Computed values

According to r2SCAN+D4, ClF₅H₄ [#8] has a formation energy of -1.4 eV/atom.
At the r²SCAN level, Al₂MgSi₂ [#122] shows a formation energy of 0.0 eV/atom.
According to r²SCAN, L12 Al₃Sc [#221] has a formation energy of -0.5 eV/atom. When Al3Sc (Pm-3m) is measured, the formation enthalpy is -174 kJ/mol (L12 ordered cubic, 300 K).
According to r²SCAN, O₃W [#19] has a formation energy of -2.3 eV/atom. Experimentally, O3W (α) has a formation enthalpy of -842.9 kJ/mol (298 K).